Formula	Space group	System	Theory	Remark	Result	experiment
HfZrTa2W2	Pmma	-	r2SCAN	doubtful	DOS near EF (about ±0.4 eV) 0.853 states/eV per atom	-
YSc2Al3N6	C2/m	+2% biaxial strain in the (001) plane	PET-OMAD-S (machine-learned potential)	-	average volume per atom 10.8 Å^3/atom	-
CuGaS2	P3m1	+1% biaxial strain in the (10-10) plane	PBE	-	lattice parameter c 6.290 Å; density 4.161 g/cm3; mean distance to the closest neighbouring atom 2.282 Å; min. S–1NN distance 2.237 Å; maximum first-shell S–neighbour separation r_max 2.435 Å; relative change in the (10-10) interplanar spacing -0.846 %	unstrained CuGaS2 (gallite, I-42d): density 4.35 g/cm³ (calculated from X-ray cell)
LiAgCl2	R-3m	-	PBE+D3	-	average volume per atom 21.9 Å^3/atom	-
WSiC2	R3m	-	PBEsol	-	DOS near EF (about ±0.2 eV) 0.395 states/eV per atom; Fermi-surface average of vF 3.427 10⁵ m/s	-
Ti2CN	R-3m	-2.4% uniaxial strain along [1-100]	GFN1-xTB (tight binding)	-	energy relative to the unstrained structure 5.463 meV/atom; uniaxial stress σ (positive in tension) -7.978 GPa	-
InAlAsSb	P3m1	-	PBE	-	average volume per atom 29.5 Å^3/atom	-
Te-I	-	-	LDA	without LO-TO splitting	top zone-centre optical mode 125 cm⁻¹	highest zone-centre phonon 140 cm⁻¹ (trigonal, 300 K, Raman scattering)
β-quartz GeO2	-	at 12 GPa	PBEsol	doubtful	calculated minimum direct energy gap 3.450 eV	GeO2 (rutile, P42/mnm) at ambient pressure: band gap 4.6 eV
Sn2GeSi5	Pm	+4.5% biaxial strain in the (100) plane	r2SCAN	-	maximum first-shell Si–neighbour separation r_max 2.652 Å; relative change in the (100) interplanar spacing -1.894 %	-
ScInN2	R-3m	-	PBEsol	without LO-TO splitting	top zone-centre optical mode 580 cm⁻¹	-
Hg4SSe3	Cm	-	MACE-MPA-0 (machine-learned potential)	-	average volume per atom 30.1 Å^3/atom	-